[DFT (LDA)] Y3Sc2InN6 [Cmmm] (remark: doubtful: it includes the strain energy of another functional's geometry): formation energy = -1.97 eV per atom
[DFT-PBEsol] InZr₃ [#139], hafnium substitutional on zirconium (HfZr) (site 1 of 2), 1-in-27 replacement: density of states within about 0.4 eV of the Fermi level = 0.949 states/eV per atom
[DFT-PBEsol] Al₉MoPtW [#149], zinc substitutional on aluminum (ZnAl) (site 4 of 4), 1-in-27 replacement: density of states within about 0.4 eV of the Fermi level = 0.449 states/eV per atom
[DFT-r2SCAN] Mn2Ge [I4/mmm], (001) surface, 6.1 Å film: density of states within about 0.2 eV of the Fermi level = 0.745 states/eV per atom, spin polarisation near the Fermi level = 26.16 %, largest spin moment on one atom = 3.189 μB
[DFT-PBEsol] Ag₂GeS₃ [#36]: onset of strong absorption (10 per μm) = 1.546 eV, reflectance at 589 nm = 28.27 %, refractive index at 589 nm = 3.116, extinction coefficient at 589 nm = 0.660, refractive index at 193 nm = 2.067, extinction coefficient at 193 nm = 1.577
[r2SCAN+rVV10] AlFeMnNb [#216], vanadium substitutional on niobium, 1-in-8 replacement (remark: doubtful): substitution energy = -0.10 eV
[DFT-PBEsol] Co₄MgTi₃ [#166], neutral antisite magnesium on the cobalt sublattice (MgCo) (next to 6 Co, 3 Mg and 5 Ti), pure-element reservoirs, 32-atom supercell: formation energy = 1.94 eV
[DFT-PBEsol] As₂CuLuZn [#156]: formation energy = -0.61 eV per atom
[DFT-r2SCAN] (100)-oriented GeLaNNi₂ surface [#63], 5.5 Å thick film: mean distance to the nearest neighbour = 2.084 Å, distance between the film's outermost nuclei = 3.778 Å, shortest distance between two atoms = 1.755 Å
[DFT-HSE06] Ba4Ru3O10 [Cmce]: largest spin moment on one atom = 1.227 μB; vs measured: ordered moment = 1 μB (for Ru, neutron powder diffraction)
[DFT (LDA)] CoPt₄ [#139]: density of states within about 0.4 eV of the Fermi level = 1.353 states/eV per atom, spin polarisation near the Fermi level = -16.14 %, largest spin moment on one atom = 1.869 μB
[HLE17] InGa3Al2As6 [P1], Sn substituting for In, 1 in 4: calculated widest gap near the Fermi level = 0.585 eV, calculated gap between filled and empty levels = 0.000 eV
[PET-OMat-S (machine-learned potential)] MnSe (manganese selenide) [#119], iron substitutional on manganese (FeMn), 1-in-16 replacement (remark: doubtful): substitution energy = 0.93 eV
[DFT-HSE06] Ir₃La₂MnSi₄ [#21], aluminum substitutional on silicon (AlSi) (site 3 of 3), 1-in-12 replacement (remark: doubtful): substitution energy = 0.71 eV
[DFT-HSE06] (010)-oriented BiGaO₃ surface [#26], 5.9 Å thick film: calculated smallest direct gap = 3.319 eV
[DFT-HSE06] SnSe (tin selenide) [#11], two-dimensional (2D) nanosheet, 2-layer stack (remark: doubtful: the cells may differ in a second way, such as a distortion that only some of them made, so their differences needn't come from the stated change): ionization energy = 4.72 eV; vs measured: SnSe (orthorhombic (GeS-type, Pnma)): ionisation energy = 4.92 eV ((100) face, XPS secondary cut-off)
[DFT-PBEsol] Cu₄NiRh₃ [#65] (remark: doubtful): magnetic moment = 0.19 μB per atom
[r2SCAN+SOC] Ag₃Pd [#59]: formation energy = -0.07 eV per atom
[DFT-r2SCAN] Nb2IrCo3 [P63/mmc], (10-10) surface, 4.1 Å film: work function = 4.02 eV
[DFT-PBEsol] AgIn₅ [#65]: lowest optical phonon at the zone centre (negative if imaginary) = 32.87 cm⁻¹
[DFT-r2SCAN] CoLaSb₂ [#129]: lattice constant a = 4.429 Å, lattice constant c = 10.08 Å, density = 7.409 g/cm³, mean distance to the nearest neighbour = 2.875 Å, shortest distance between two atoms = 2.550 Å
[DFT-HSE06] (110)-oriented ordered Si₀.₅Sn₀.₅ surface [#95], hydrogen-terminated film, 8.5 Å thick: calculated band gap = 1.51 eV
[MS1] AgB₂CuSe₄ [#82] (remark: doubtful): hole mass (harmonic mean over directions) = 0.618 m_e
[MACE-MPA-0 (machine-learned potential)] VW2Ge3Si3 [I4mm]: volume = 14.2 Å³ per atom